Computed values

NiAs-type nickel(II) telluride (No. 194)
functional: r²SCAN
lattice constant a: 3.992 Å
lattice constant c: 5.289 Å
density: 8.475 g/cm³
mean distance to the nearest neighbour: 2.651 Å
mean distance from Ni to its 8 nearest neighbours: 2.654 Å
experimental value: a = 3.983 Å (NiAs type, X-ray powder diffraction), density = 8.5 g/cm³ (NiAs type, X-ray density, X-ray powder diffraction)

LiKS (No. 194)
functional: r²SCAN
formation energy: -1.39 eV/atom

SnHg₂SiSb₄ (No. 82)
functional: GGA-PBEsol
lowest optical phonon at the zone centre (negative if imaginary): 20.23 cm⁻¹

RhRuBa₂Ge₂ (No. 115), +1% axial strain along [100] at fixed cross-section
functional: GGA-PBEsol
lowest optical phonon at the zone centre (negative if imaginary): 71.53 cm⁻¹

PdMo₂Si₃ (No. 38), at the lattice parameters of Mo₂GeSi₃
functional: r²SCAN
lowest optical phonon at the zone centre (negative if imaginary): 42.38 cm⁻¹

AgCd₃Ca₈ (No. 89)
functional: r²SCAN
formation energy: -0.24 eV/atom

AlNa₂F₅ (No. 123)
functional: GGA-PBEsol
lowest optical phonon at the zone centre (negative if imaginary): -102.6 cm⁻¹
mean electronic relative permittivity: 1.798
long-wavelength refractive index (mean over directions): 1.341
birefringence (extraordinary less ordinary index): 0.023

Sc3ZnC (Pm-3m)
functional: GGA-PBEsol
remark: doubtful: the average over energy may be far from the value at the Fermi level itself, and can even change the other way
density of states within about 0.2 eV of the Fermi level: 1.445 states/eV per atom

Ca₂AsP₃N₈ (No. 1)
functional: GGA-PBEsol
mean electronic relative permittivity: 4.684
long-wavelength refractive index (mean over directions): 2.164

CuAu-ordered CuInS₂
functional: GGA-PBEsol
formation energy: -0.52 eV/atom
experimental value: CuInS2 (I-42d): formation enthalpy = -222 kJ/mol (give or take 0.034, from 902 to 1,110 K, by Knudsen-cell mass spectrometry)

Al₂GaPAs₂ (No. 156)
functional: HSE
volume: 22.0 Å³/atom

CoZn₃N (No. 123)
functional: LDA (VWN)
density of states within about 0.2 eV of the Fermi level: 0.448 states/eV per atom
spin polarisation near the Fermi level: -2.27 %
largest spin moment on one atom: 0.427 μB